Calculated properties

hcp Y (P63/mmc); PET-OMAD-S (machine-learned potential); volume: 31.3 Å³/atom [experiment: volume = 33.79 Å³/atom (diffraction)]
KH (Fm-3m); HSE; theoretical E_gap: 4.54 eV
B2 RuTi; r²SCAN; volume: 14.5 Å³/atom [experiment: volume = 14.42 Å³/atom (diffraction)]
tetragonal Au4Sc (I4/m, no. 87); r²SCAN; electronic density of states near the Fermi level (within about 0.2 eV): 0.266 states/eV per atom
rhombohedral HgSrO2 (R-3m, no. 166); SevenNet-l3i5 (machine-learned potential) (remark: without LO-TO splitting); maximum zone-center phonon frequency (no LO-TO splitting): 610 1/cm
tetragonal MoGeSi (P4/nmm, no. 129); PET-OMat-S (machine-learned potential); bulk elastic modulus: 167 GPa
rhombohedral V2TaB6 (R-3m, no. 166); PET-OMAD-S (machine-learned potential); VRH shear modulus G: 214.1 GPa; Young's modulus (Voigt–Reuss–Hill average): 505.1 GPa; maximum zone-centre phonon frequency ω_max of the modelled cell: 941.5 1/cm; enthalpy of mixing ΔH_mix from the P6/mmm end members TaB2 and VB2: 21.16 meV atom⁻¹; isotropic Poisson ratio (VRH): 0.179; isotropic aggregate VP: 8.366 km s⁻¹
β-cristobalite SiO2 (I-42d, no. 122), at a pressure of 8 GPa; HSE06@PBE; theoretical E_gap: 8.35 eV [experiment: SiO2 (phase not stated) at ambient pressure: band gap = 9.0 eV (300 K)]
K2CdCl4 (I4/mmm); GGA-PBEsol (remark: without LO-TO splitting); maximum zone-center phonon frequency (no LO-TO splitting): 262 1/cm
tetragonal Al2InP2As (I-4m2, no. 119), (001) biaxial strain, ε = -3%; GGA-PBEsol; volume: 22.1 Å³/atom
tetragonal BAlN2 (P-4m2, no. 115); GGA-PBEsol; volume: 8.1 Å³/atom
CrB-type VB; r²SCAN; theoretical E_gap: 0.00 eV [experiment: band gap = 0 eV (metallic, no gap)]
trigonal Al2ScN3 (P3m1, no. 156); PBEsol on HSE06 bands + spin-orbit coupling; isotropically averaged electron mobility μe at 300 K: 62.92 cm² V⁻¹ s⁻¹; electron mobility in the ab plane at 300 K: 50.39 cm² V⁻¹ s⁻¹; electron mobility along the c axis at 300 K: 87.99 cm² V⁻¹ s⁻¹; electron mobility along the stress direction at 300 K: 87.99 cm² V⁻¹ s⁻¹; average μe perpendicular to the stress direction at T = 300 K: 50.39 cm² V⁻¹ s⁻¹; μp at 300 K (isotropic average): 14.06 cm² V⁻¹ s⁻¹
rhombohedral HgCa (R-3m, no. 166); LDA; electronic density of states near the Fermi level (within about 0.4 eV): 0.575 states/eV per atom
δ-HAlO2 (Pmn2_1, no. 31), (001) biaxial strain, ε = -1.5%; PBE+D3(BJ); volume: 7.0 Å³/atom [experiment: unstrained HAlO2 (Pmn21): volume = 7.05 Å³/atom (diffraction)]
cubic ZnKF3, at a pressure of 3 GPa; GGA-PBEsol; isotropic Poisson ratio (VRH): 0.314; isotropic aggregate VP: 5.971 km s⁻¹; isotropic aggregate VS: 3.110 km s⁻¹; Debye temperature ΘD from the average sound velocity: 441.6 K [experiment: ZnKF3 (Pm-3m) at ambient pressure: Debye temperature = 438 K (295 K, from elastic constants, VRH average of room-temperature elastic constants of Rousseau et al.); ZnKF3 (cubic perovskite, Pm-3m) at ambient pressure: longitudinal speed of sound = 5.733 km/s (295 K, isotropic Hill average of measured single-crystal elastic constants, ultrasonic pulse), transverse speed of sound = 3.121 km/s (295 K, isotropic Hill average of measured single-crystal elastic constants, ultrasonic pulse); ZnKF3 (perovskite, Pm-3m) at ambient pressure: Poisson's ratio = 0.289 (295 K, Hill average of measured single-crystal constants, ultrasonic pulse)]